DFT results

- Mo2Ir3Rh3 in P-6m2, Mo_Ir^{0}, supercell of 24 atoms: rev-vdW-DF2 density of states within about 0.4 eV of the Fermi level 0.677 states/eV per atom
- IrPt in I4_1/amd, (001)-oriented surface, film thickness 3.9 Å: LDA (remark: doubtful: it includes the strain energy of another functional's geometry) surface energy 3.31 J/m2
- Ti3VO6 in Pm, Va_O^{0} (site 5 of 6), supercell of 30 atoms: GGA-PBEsol density of states within about 0.4 eV of the Fermi level 0.479 states/eV per atom, spin polarisation near the Fermi level 0.58 %, net spin moment of the cell 0.492 μB, largest spin moment on one atom 0.251 μB
- CuSnBi in F-43m, v_Cu^{0}, supercell of 24 atoms: GGA-PBEsol calculated gap between filled and empty levels 0.000 eV
- SrSiO3 in Pna2_1: MACE-MPA-0 (machine-learned potential) formation energy -3.13 eV/atom; vs lab value: SrSiO3 (C2/c): formation enthalpy = -371.2 kcal/mol, or -3.219 eV/atom (single crystal, 298 K)
- ScInF4 in C2/c, Hg_In, 1 in every 6 substituted: r²SCAN lattice constant a 13.59 Å, lattice constant b 5.226 Å, lattice constant c 5.705 Å, mean distance from the doped site to its 4 nearest neighbours 2.874 Å, change in volume per atom 0.470 %
- HfAs in Cmcm, (001) surface, 10.9 Å film: HSE12s calculated band gap 0.00 eV
- La3Te4 in I-43d, Br_Te, 1 in every 16 substituted: SevenNet-l3i5 (machine-learned potential) substitution energy -0.12 eV
- YNi4GaAl2 in R-3m, (11-20)-oriented surface, film thickness 4.0 Å: optPBE-vdW (remark: doubtful: it includes the strain energy of another functional's geometry) surface energy 1.57 J/m2
- SrCaSn in F-43m, (110)-oriented surface, film thickness 10.9 Å: WC electron affinity 2.78 eV
- LaY2In3Te6 in C2/m, Bi_Te (site 2 of 2), 1 in every 18 substituted: TM (remark: doubtful: it includes the strain energy of another functional's geometry) substitution energy 1.47 eV
- D03 Cu3Al, vanadium at the Cu position (next to 4 Al and 4 Cu), 1 in every 24 substituted: r²SCAN lattice constant a 5.807 Å, mean distance from the doped site to its 8 nearest neighbours 2.586 Å, change in volume per atom 1.311 %
- TiFe2Co5 in I4/mmm, Co_Fe^{0}, supercell of 32 atoms: GGA-PBEsol density of states within about 0.4 eV of the Fermi level 0.989 states/eV per atom, spin polarisation near the Fermi level -58.22 %, net spin moment of the cell 42.43 μB, largest spin moment on one atom 2.677 μB
- Zr5Ti3O4 in Cm: SevenNet-l3i5 (machine-learned potential) formation energy -1.78 eV/atom
- NiAs-type NbS, (10-10)-oriented surface, film thickness 11.3 Å: r²SCAN mean distance to the nearest neighbour 2.451 Å, distance between the film's outermost nuclei 10.52 Å, shortest distance between two atoms 2.351 Å
- CsLiCdTe2 in I-4m2, (100) surface, 9.2 Å film: GGA-PBEsol calculated band gap 1.89 eV
- NaCl-type BaO, Si_O, 6.25% Si-doped: r²SCAN (remark: doubtful) largest spin moment on one atom 1.074 μB
- LuH2Br in R-3m: BEEF-vdW formation energy -1.04 eV/atom
- MoCoNi2Si5 in I-4m2, Ni_Co^{0}, supercell of 45 atoms: GGA-PBEsol density of states within about 0.4 eV of the Fermi level 0.458 states/eV per atom
- NaSr3RuO6 in R-3c: r²SCAN (remark: not the ground state) lattice constant a 9.632 Å, lattice constant c 11.51 Å; vs lab value: a = 9.607, c = 11.513 Å (diffraction)
- La3NTeSe in P2_1/m: GGA-PBEsol formation energy -1.63 eV/atom
- L12 CoPt3, Re_Co, 1 in every 8 substituted: HSE density of states within about 0.4 eV of the Fermi level 0.474 states/eV per atom, spin polarisation near the Fermi level -5.98 %, net spin moment of the cell 25.18 μB, largest spin moment on one atom 2.529 μB
- TaW2Mo3 in P4/mmm, Sn_Ta, 1 in every 4 substituted: r2SCAN+SOC (remark: doubtful: it includes the strain energy of another functional's geometry) substitution energy 1.32 eV
- Fe4Pd3Ni in C2/m, (010) surface, 5.4 Å film: HSE calculated band gap 0.00 eV